First-principles data

NpF5 in I4/m by r2SCAN => mean atomic volume 15.9 A^3/atom
BaZn2Sb2 in Pnma by r2SCAN+rVV10 => mean atomic volume 27.4 A^3/atom
BiVO4 in Cmcm by PBE => mean atomic volume 12.8 A^3/atom; vs experiment: BiVO4 (Pbcn): volume = 13.51 Å³/atom (diffraction)
Ce2Co2In in P4/mbm, no spin by r2SCAN => mean atomic volume 19.4 A^3/atom
BeGeN2 in Pna21 by r2SCAN => mean atomic volume 9.2 A^3/atom
MnScO3 in P63cm by r2SCAN => mean atomic volume 10.9 A^3/atom
Pd4CuHg2Sn in P4/mmm by r2SCAN => mean atomic volume 16.5 A^3/atom
normal spinel dimagnesium titanate by PBE0 => mean atomic volume 10.5 A^3/atom
LuCoAl in R-3m by r2SCAN => mean atomic volume 16.8 A^3/atom
uranium monoantimonide in R-3m by r2SCAN+rVV10 => mean atomic volume 31.0 A^3/atom; vs experiment: USb (Fm-3m): volume = 29.45 Å³/atom (diffraction)
SrCu2O2 in I-42d by r2SCAN => mean atomic volume 17.2 A^3/atom
K3CrH5 in P4/mmm by r2SCAN => mean atomic volume 19.4 A^3/atom
dilithium carbonate in C2 by r2SCAN+rVV10 => mean atomic volume 9.7 A^3/atom; vs experiment: Li2CO3 (C2/c): volume = 9.74 Å³/atom (diffraction)
Ti2IrSi in Fm-3m by r2SCAN => mean atomic volume 15.0 A^3/atom
Th2(CN2)N2 in P-1 by r2SCAN+rVV10 => mean atomic volume 15.2 A^3/atom
ZrCoAs in R3m by r2SCAN => mean atomic volume 15.7 A^3/atom
Ba2Cu4O5Br2 in I4/m by r2SCAN+rVV10 => mean atomic volume 19.2 A^3/atom
BiOF in Pnma by HSE06 => mean atomic volume 14.9 A^3/atom; vs experiment: BiOF (P4/nmm): volume = 14.66 Å³/atom (diffraction)
mercury(I) tungstate in Pc by r2SCAN+U => mean atomic volume 15.9 A^3/atom
NbBr4 in C2/m by r2SCAN+rVV10 => mean atomic volume 28.7 A^3/atom; vs experiment: volume = 28.93 Å³/atom (298 K, diffraction)
BaCuVSe4 in P4/n by r2SCAN+rVV10 => mean atomic volume 25.3 A^3/atom
gallium(III) fluoride in I4/mcm by r2SCAN+U => mean atomic volume 12.7 A^3/atom; vs experiment: GaF3 (R-3c): volume = 11.77 Å³/atom (293 K, diffraction)
PrThSbSe in R3m by r2SCAN+rVV10 => mean atomic volume 29.4 A^3/atom
LuCu3 in Cmcm, no spin by PBE => mean atomic volume 15.8 A^3/atom
CaSbF7 in Imma by r2SCAN => mean atomic volume 18.4 A^3/atom
rubidium orthoborate in Cmcm by PBE => mean atomic volume 22.4 A^3/atom
ScPt2Ga in Pnma by r2SCAN => mean atomic volume 16.8 A^3/atom
Rb2BrCl in R-3m by r2SCAN+rVV10 => mean atomic volume 37.5 A^3/atom
Ca2FeIrO6 in P21/c by r2SCAN+rVV10 => mean atomic volume 11.2 A^3/atom
YSF in R-3m by PBE => mean atomic volume 19.8 A^3/atom; vs experiment: YSF (P63/mmc): volume = 19.75 Å³/atom (diffraction)
LuBiWO6 in C2/m by HSE06 => mean atomic volume 13.3 A^3/atom
Rb4Mn7As6 in C2 by r2SCAN+rVV10 => mean atomic volume 24.4 A^3/atom